Fe [P6/mmm], (10-10) facet, 7.8-Å-thick slab | DFT (PBEsol) (remark: doubtful) | calculated VBM–CBM gap 0.00 eV; vs experimental value: bulk Fe (phase not stated): band gap 0 eV (a metal, no gap)
RbIrPoO6 [P312], (11-20) facet, 5.5-Å-thick slab | mBEEF | calculated VBM–CBM gap 0.16 eV
Pt3Ge [C2/m] | DFT (PBEsol) | calculated VBM–CBM gap 0.00 eV
NbCoTe2 [P3m1] | HSE06+D3(BJ) | calculated VBM–CBM gap 0.84 eV
Ta2WCo12 [I4/m] | MS0 | calculated VBM–CBM gap 0.00 eV
IrCoCuAl, slab cut parallel to the (110) plane, ~8 Å thick, outermost Al replaced by Ga | HSE03 | calculated VBM–CBM gap 0.00 eV
ZrTiSi, slab cut parallel to the (001) plane, ~7 Å thick, indexed on the ordered crystal's axes, outermost Zr replaced by Nb | r2SCAN meta-GGA | calculated VBM–CBM gap 0.00 eV
MgCd3Sn2O8 [Pm] | DFT (PBEsol) | calculated VBM–CBM gap 0.96 eV
LuAuIn [P-62m], (10-10) facet, 6.7-Å-thick slab | DFT (PBEsol) | calculated VBM–CBM gap 0.00 eV
rhombohedral BaBiO3 [R-3] | r2SCAN meta-GGA | calculated VBM–CBM gap 0.37 eV
FrHPo [Amm2], (010) facet, 6.2-Å-thick slab | r2SCAN meta-GGA | calculated VBM–CBM gap 0.00 eV
Cs4Cu3AgO4 [Fmm2] | HSE06 hybrid DFT | calculated VBM–CBM gap 2.51 eV
GeSe [R-3m], nanosheet, 1 layer thick | LDA (VWN) | calculated VBM–CBM gap 2.22 eV; vs experimental value: GeSe (Pnma): band gap 1.26 eV (nanostructure, 4 layers, diffuse reflectance)
NbRu2Fe [P4/mmm], (110) facet, 8.8-Å-thick slab | HSE06 hybrid DFT | calculated VBM–CBM gap 0.00 eV
PbHfO3 [C2/m], (110) facet, 3.7-Å-thick slab | DFT (PBEsol) | calculated VBM–CBM gap 3.46 eV; vs experimental value: bulk PbHfO3 (perovskite, Pbam): band gap 3.4 eV (optical measurement)
CaIr2O6 [P-31m], (11-20) facet, 7.9-Å-thick slab | r2SCAN meta-GGA | calculated VBM–CBM gap 0.17 eV
InGa4NAs4 [R3m] | HSE06 hybrid DFT | calculated VBM–CBM gap 0.00 eV
VRh8, slab cut parallel to the (100) plane, ~8 Å thick ({110} of the parent cubic lattice), outermost Rh replaced by Co | DFT (PBEsol) (remark: doubtful) | calculated VBM–CBM gap 0.00 eV
Ti3CoS6 [R-3], (11-20) facet, 8.6-Å-thick slab | r2SCAN meta-GGA (remark: doubtful) | calculated VBM–CBM gap 0.00 eV; vs experimental value: bulk Co0.3333TiS2 (alloy): band gap 0 eV (a metal, no gap)
Pd6AuIn5 [Immm], (001) facet, 6.8-Å-thick slab | r2SCAN meta-GGA | calculated VBM–CBM gap 0.00 eV
PtS2Cl2 [C2/m], nanosheet, number of layers: 3 | HISS | calculated VBM–CBM gap 1.79 eV
δ-Cr, (001) facet, 6.2-Å-thick slab | HSE06 hybrid DFT | calculated VBM–CBM gap 0.00 eV; vs experimental value: bulk Cr (Im-3m): band gap 0 eV (a metal, no gap)
Sc3Au2CuZn3 [P-62m], (10-10) facet, 6.1-Å-thick slab | r2SCAN+SOC | calculated VBM–CBM gap 0.00 eV
LaYCu2Hf4N8 [Amm2] | r2SCAN meta-GGA | calculated VBM–CBM gap 0.42 eV
InGa3AlP5 [Cm] | r2SCAN+D4 | calculated VBM–CBM gap 1.73 eV
BaGaSnH [P3m1] | HSE06 hybrid DFT | calculated VBM–CBM gap 0.86 eV
La3Y5O12 [Pm] | DFT (PBEsol) | calculated VBM–CBM gap 2.31 eV
Ba2NiF6, slab cut parallel to the (0001) plane, ~9 Å thick, indexed on the ordered crystal's axes, outermost Ba replaced by Pb | HISS | calculated VBM–CBM gap 6.81 eV
Mg4PtCu [I422] | HSE12s | calculated VBM–CBM gap 0.00 eV
MgRuAs [P-62m], (10-10) facet, 17.3-Å-thick slab | DFT (PBEsol) | calculated VBM–CBM gap 0.00 eV
Co2NiCu [P3m1], (11-20) facet, 4.9-Å-thick slab | HSE06 hybrid DFT | calculated VBM–CBM gap 0.00 eV
Ga2STe2 [Imm2], (100) surface, 12.3 Å film | HSEsol+SOC | calculated VBM–CBM gap 2.29 eV